LDA run on InSe, two-dimensional (2D) nanosheet finished: theoretical smallest direct gap = 1.322 eV
PBE+D3 run on Sr2AlSbO6 (space group Fm-3m), at 10 GPa finished: theoretical smallest direct gap = 2.233 eV
PBEsol+D3(BJ) run on Zn2Mg2S3Se (space group P3m1), biaxially strained by +0.8% in the (0001) plane finished: theoretical smallest direct gap = 1.795 eV
PW91 run on monoclinic HfO2 (space group P21/c) finished: theoretical smallest direct gap = 4.096 eV [experimental value: smallest direct gap = 5.61 eV (monoclinic, powder, 300 K, diffuse reflectance)]
PBE run on Sr2HfGeO6 (space group Fm-3m) finished: theoretical smallest direct gap = 4.147 eV
HSE06@PBE run on Hf2TeSeS2, two-dimensional (2D) nanosheet, both in-plane lattice constants changed by +1.5% finished: theoretical smallest direct gap = 1.711 eV
GW (G0W0 from PBE) run on InTaN2F2 (space group P-4m2) finished: theoretical smallest direct gap = 1.994 eV
HSE06@PBE run on AlGa2InO6 (space group R3), biaxially strained by +1.5% in the (0001) plane finished: theoretical smallest direct gap = 3.863 eV
mBJ run on ordered ZnS0.6Se0.4 (space group Cm) finished: theoretical smallest direct gap = 3.215 eV
LDA (VWN) run on Sb2S3 (space group C2/m), -1.5% uniaxial strain along [100] finished: theoretical smallest direct gap = 0.783 eV [experimental value: unstrained Sb2S3 (Pnma): smallest direct gap = 1.72 eV (single crystal, optical absorption)]
PBE run on Zr2HfO6 (space group I4/mmm), under an applied pressure of 3 GPa finished: theoretical smallest direct gap = 3.698 eV
PBE run on hexagonal diamond (C), biaxially strained by +2% in the (0001) plane finished: theoretical smallest direct gap = 4.654 eV [experimental value: unstrained C (diamond, Fd-3m): smallest direct gap = 7.2 eV (298 K)]
r²SCANh run on 2H delafossite AlCuO2 finished: theoretical smallest direct gap = 3.667 eV
PBE run on delafossite AgInO2 (space group R-3m) finished: theoretical smallest direct gap = 1.045 eV [experimental value: smallest direct gap = 3.0 eV (3-layer polytype, powder, diffuse reflectance)]
HSE06@PBE run on PtZrS4 (space group C2/m) finished: theoretical smallest direct gap = 1.530 eV
GLLB-SC run on ZnTe (space group F-43m), +1.5% biaxial strain in the (110) plane, other dimensions held finished: theoretical smallest direct gap = 1.835 eV [experimental value: unstrained ZnTe (cubic, F-43m): band gap = 2.2 eV (298 K)]